Simulation summary

compound  symmetry  measured  functional  remark  cell volume per atom [Å³/atom]
CaMg<sub>4</sub>Au<sub>2</sub>  No. 136  -  PBEsol  -  22
Sr<sub>2</sub>Sn<sub>2</sub>ZnCdSb<sub>4</sub>  No. 8  -  r2SCAN  -  31
ZrScCo4Al2  P4/mmm  -  r2SCAN  -  14
tetragonal ordered MgSe0.25S0.25Te0.5  I-4, No. 82  -  PET-OMat-S (machine-learned potential)  -  29
MgCd<sub>3</sub>Zn<sub>2</sub>S<sub>6</sub>  No. 8  -  PET-OMat-S (machine-learned potential)  -  24
Mn<sub>6</sub>InGa<sub>3</sub>Al<sub>2</sub>  No. 8  -  MACE-MPA-0 (machine-learned potential)  doubtful: it relaxed to a cell whose proportions differ from the given one's by over 8%  14
FeCoNi<sub>2</sub>  No. 6  -  PBEsol  doubtful: it relaxed to a cell whose proportions differ from the given one's by over 8%  11
UFeGa  P-62m  -  PET-OMat-S (machine-learned potential)  -  16
Hf<sub>4</sub>N  No. 65  -  r2SCAN  -  19
SrScCuTe<sub>3</sub>  No. 63  -  r2SCAN  -  28
Ga<sub>2</sub>SSe<sub>2</sub>  No. 8  -  PBEsol  doubtful: it relaxed to a cell whose proportions differ from the given one's by over 8%  24
MoNCl<sub>3</sub>  No. 2  volume 24.49 Å³/atom (diffraction)  rVV10  -  25